delta′-niobium nitride (#194), ε_biax = +0.5% in the (0001) plane | PET-OMat-S (machine-learned potential) | strain energy: 1.111 meV per atom | avg. in-plane stress (+ = tension): 3.228 GPa
SnGeSi2O8 (#35), ε_biax = -2% in the (001) plane | DFT-PBE | mh* (harmonic average over directions): 1.445 m0 | strain energy: 8.891 meV per atom | avg. in-plane stress (+ = tension): -7.730 GPa
Ni2Pt2GeSi3 (#6), -1% uniaxial strain parallel to [100] | DFT-PBEsol | DOS within ~0.2 eV of EF: 0.255 states/eV per atom | strain energy: 1.047 meV per atom | stress along the uniaxial loading direction (positive for tension): -2.230 GPa
Zr2HfGeO8 (#82), ε_biax = +1% in the (001) plane | MACE-MPA-0 (machine-learned potential) | V/N: 11.4 Å³ per atom
CrB-type CaSi (Cmcm) | DFT (LDA) | V/N: 22.2 Å³ per atom [observed: volume 24.22 Å³/atom (diffraction)]
GeBiInTe4, 2D sheet | DFT-r2SCAN (remark: doubtful) | work function φ: 5.12 eV
Al2PSb (#156) | PET-MAD-S 1.6 (machine-learned potential) | V/N: 24.8 Å³ per atom
In3Na (#221) | vdW-DF-cx | theoretical band-gap energy: 0.00 eV
CSiO4 (#65) | DFT-PBE (remark: doubtful: it relaxed to a cell whose proportions differ from the given one's by over 8%) | mh* (harmonic average over directions): 2.447 m0
Cu2PdO4 (#88) | PET-MAD-S 1.6 (machine-learned potential) | V/N: 10.3 Å³ per atom
Cu2Sc (#139), ε_biax = -0.8% in the (001) plane | DFT-PBE | DOS within ~0.2 eV of EF: 0.403 states/eV per atom | ⟨vF⟩: 4.911 10⁵ m/s | strain energy: 0.902 meV per atom | avg. in-plane stress (+ = tension): -1.171 GPa
Y2HfTiO7 (Cm), -2% biaxial strain in the (010) plane | LDA+U | theoretical band-gap energy: 4.27 eV
GePb2C2 (R3m) | rev-vdW-DF2 | DOS within ~0.2 eV of EF: 0.414 states/eV per atom
zinc-blende AlAs (F-43m), +0.8% biaxial strain in the (110) plane | RPBE | mh* (harmonic average over directions): 0.214 m0 | strain energy: 1.288 meV per atom | avg. in-plane stress (+ = tension): 1.068 GPa
AuNaCs2Cl6 (#139), +2.4% equibiaxial strain in (110), other strain components zero | DFT-PBE | effective mass of electrons: 2.08 m0
Ni4SiGe (#187) | revPBE (remark: doubtful: it includes the strain energy of another functional's geometry) | heat of formation: -0.32 eV atom⁻¹
SnTiSe4, 2D sheet, +2.4% in-plane biaxial strain | DFT-PBEsol (remark: doubtful) | DOS within ~0.2 eV of EF: 0.256 states/eV per atom
PtCo2IrSi4 (#6), at the lattice parameters of IrCo2NiSi4 | DFT-PBE | theoretical band-gap energy: 0.00 eV
SnHf3O8 (#25), +2% strain along [100], no Poisson relaxation | DFT-PBE (remark: doubtful) | mh* (harmonic average over directions): 1.937 m0
GaIn3N4 (#156) | CHGNet 0.3.0 (machine-learned potential) | V/N: 15.0 Å³ per atom
ReSn3S4Se4 (#156), under 4 GPa | DFT-r2SCAN | DOS within ~0.4 eV of EF: 0.321 states/eV per atom
Mo3N2 (#166) | PET-MAD-S 1.6 (machine-learned potential) | softest optical mode frequency at q = 0 (negative if unstable): -52.42 1/cm
TiNbC2 (#123) | r2SCAN+SOC | DOS within ~0.2 eV of EF: 0.309 states/eV per atom | ⟨vF⟩: 6.697 10⁵ m/s
NaLaS2 (sodium lanthanum sulfide) (#166), under 4.5 GPa | MACE-MPA-0 (machine-learned potential) | G_Hill: 29.26 GPa | Young's modulus (Voigt–Reuss–Hill average): 74.45 GPa | elastic modulus C11: 109.7 GPa | elastic modulus C12: 37.31 GPa | elastic modulus C13: 39.28 GPa | elastic modulus C33: 59.87 GPa
zinc-blende CdSe (F-43m), -1.5% biaxial strain in the (111) plane | PET-OMat-S (machine-learned potential) (remark: without LO-TO splitting) | maximum zone-center phonon frequency (no LO-TO splitting): 160 1/cm [observed: unstrained CdSe (zincblende, F-43m): zone-centre TO phonon 169 cm⁻¹ (300 K)]
CoSi (cobalt monosilicide) (#59) | MS2 | net magnetization: 0.31 μ_B/atom
t-hafnium oxide | DFT-HSE06 | theoretical Eg (direct): 6.396 eV [observed: HfO2 (phase not stated): smallest direct gap 5.9 eV]
AlGa3As4 (#156), +3.6% uniaxial strain parallel to [0001] | GFN1-xTB (tight binding) | strain energy: 9.588 meV per atom | stress along the uniaxial loading direction (positive for tension): 3.574 GPa
anatase titanium dioxide (#141), ε_biax = +2% in the (001) plane | Buckingham (force field) (remark: without LO-TO splitting) | maximum zone-center phonon frequency (no LO-TO splitting): 746 1/cm [observed: unstrained TiO2 (anatase, I41/amd): highest zone-centre phonon 639 cm⁻¹ (powder, Raman)]
SnZr2Hf2S10 (#164), ε_biax = -0.75% in the (0001) plane | PBE+D3(BJ) | a: 3.600 angstrom | c-axis lattice parameter: 28.82 angstrom | density: 5.023 g/cm3 | mean distance to the closest neighbouring atom: 2.548 angstrom | shortest Hf–neighbor distance in the first coordination shell: 2.540 angstrom | d_max from Hf to its first coordination shell: 2.541 angstrom
AgCoP4 (#14) | DFT-PBE | V/N: 15.2 Å³ per atom
InN (indium nitride), +0.75% uniaxial strain parallel to [1-100] | GFN1-xTB (tight binding) | strain energy: 0.256 meV per atom | stress along the uniaxial loading direction (positive for tension): 0.625 GPa